Calculated properties

crystal  space group  system  functional  remark  result  experimental value
B2NP  P-4m2  -3% biaxial strain in the (110) plane  GFN1-xTB (tight binding)  without LO-TO splitting  highest zone-center phonon 982 cm⁻¹  -
Ba2LaFeO6  Fm-3m  on the lattice of Ba2ScFeO6  SevenNet-0 (machine-learned potential)  -  lowest optical phonon at the zone centre (negative if imaginary) -33.68 cm⁻¹  -
orthorhombic ordered PbSe0.5Te0.5  Pmm2, no. 25  +1.6% [010] uniaxial strain  DFT (PBEsol)  -  volume 31.7 Å³ per atom  -
orthorhombic intermetallic Al2CoRh3Ni2  Fmmm, no. 69  -  PBEsol+DMFT  -  theoretical band gap 0.00 eV  -
orthorhombic intermetallic TaW3Mo4  Pmmm, no. 47  biaxial ε∥ = -1.5%, (100) plane  DFT (r2SCAN)  -  longest distance from W to its first shell of neighbours 2.738 Å; strain normal to the (100) plane 0.969 %  -
orthorhombic Sb2GeO5  Cmc21, no. 36  -  hybrid DFT (HSE06)  -  theoretical smallest direct gap 3.614 eV  -
monoclinic In2SSe2  Cm, no. 8  -  DFT (r2SCAN)  doubtful  mean electronic relative permittivity 6.240; long-wavelength refractive index (mean over directions) 2.498  -
MoPt2-type CrNi2  Immm  -  SevenNet-l3i5 (machine-learned potential)  -  formation energy -0.07 eV per atom  -
trigonal LiAlSe2 (lithium aluminum selenide)  P-3m1, no. 164  -  DD-r²SCANH  -  theoretical band gap 3.04 eV  LiAlSe2 (Pna21): band gap 3.6 eV (powder, optical band gap)
2H-YCuO2  P63/mmc  -  DFT (LDA)  -  volume 14.6 Å³ per atom  -
cubic intermetallic ScIrRhGa  F-43m, no. 216  at the lattice parameters of ScIrCoGa  DFT (PBEsol)  -  density of states within about 0.2 eV of the Fermi level 0.119 states/eV per atom  -
trigonal intermetallic InAuNiSn  P3m1, no. 156  biaxial ε∥ = -0.75%, (11-20) plane  r²SCAN+rVV10  -  density of states within about 0.2 eV of the Fermi level 0.458 states/eV per atom; mean Fermi velocity 8.231 10⁵ m/s; mean in-plane stress, positive in tension -0.953 GPa  -
hexagonal WV3S8 (tungsten vanadium sulfide)  P-6m2, no. 187  -  HSE06+D3(BJ)  without LO-TO splitting  highest zone-center phonon 491 cm⁻¹  -
cubic In4BiSb3 (indium bismuth antimonide)  P-43m, no. 215  uniaxial [001] strain of +2.4%, laterally clamped  MACE-MPA-0 (machine-learned potential)  -  energy relative to the unstrained cell 3.388 meV/atom; uniaxial stress, positive in tension 1.233 GPa  -
orthorhombic In2H2I3Br  Fmm2, no. 42  -  DFT (r2SCAN)  -  volume 32.3 Å³ per atom  -
cubic MgPtPdSi (magnesium platinum palladium silicide)  F-43m, no. 216  -  DFT (r2SCAN)  -  density of states within about 0.2 eV of the Fermi level 0.368 states/eV per atom; mean Fermi velocity 8.701 10⁵ m/s; Drude plasma energy (mean over directions) 7.365 eV; resistivity times mean free path, ρλ (mean over directions) 8.280 10⁻¹⁶ Ω m²  -
stannite-type CuMn2InSe4  I-42m, no. 121  -  DFT (PBEsol)  -  volume 23.5 Å³ per atom  -
monoclinic W2SnS3Se3  Cm, no. 8  biaxial ε∥ = +0.8%, (001) plane  HSE06+D3(BJ)  -  volume 19.8 Å³ per atom  -
triclinic AlPSSe3  P1, no. 1  -  DFT (r2SCAN)  -  electron effective mass 0.71 electron masses  -
tetragonal intermetallic HfZrIn  P4/nmm, no. 129  -  MACE-MPA-0 (machine-learned potential)  -  formation energy -0.12 eV per atom  -
rhombohedral Ca2LaO2 (calcium lanthanum oxide)  R-3m, no. 166  -  r²SCAN+D3(BJ)  -  density of states within about 0.2 eV of the Fermi level 0.394 states/eV per atom  -
tetragonal ScZr4TiSi4 (scandium zirconium titanium silicide)  P4/m, no. 83  -  DFT (PBEsol)  -  volume 17.8 Å³ per atom  -
YRe2Ga2C  P4/mmm  -  HISS  -  lowest optical phonon at the zone centre (negative if imaginary) 96.33 cm⁻¹  -
tetragonal intermetallic TaAl  P4/nmm, no. 129  -  hybrid DFT (HSE06)  -  density of states within about 0.2 eV of the Fermi level 0.435 states/eV per atom; mean Fermi velocity 6.484 10⁵ m/s  -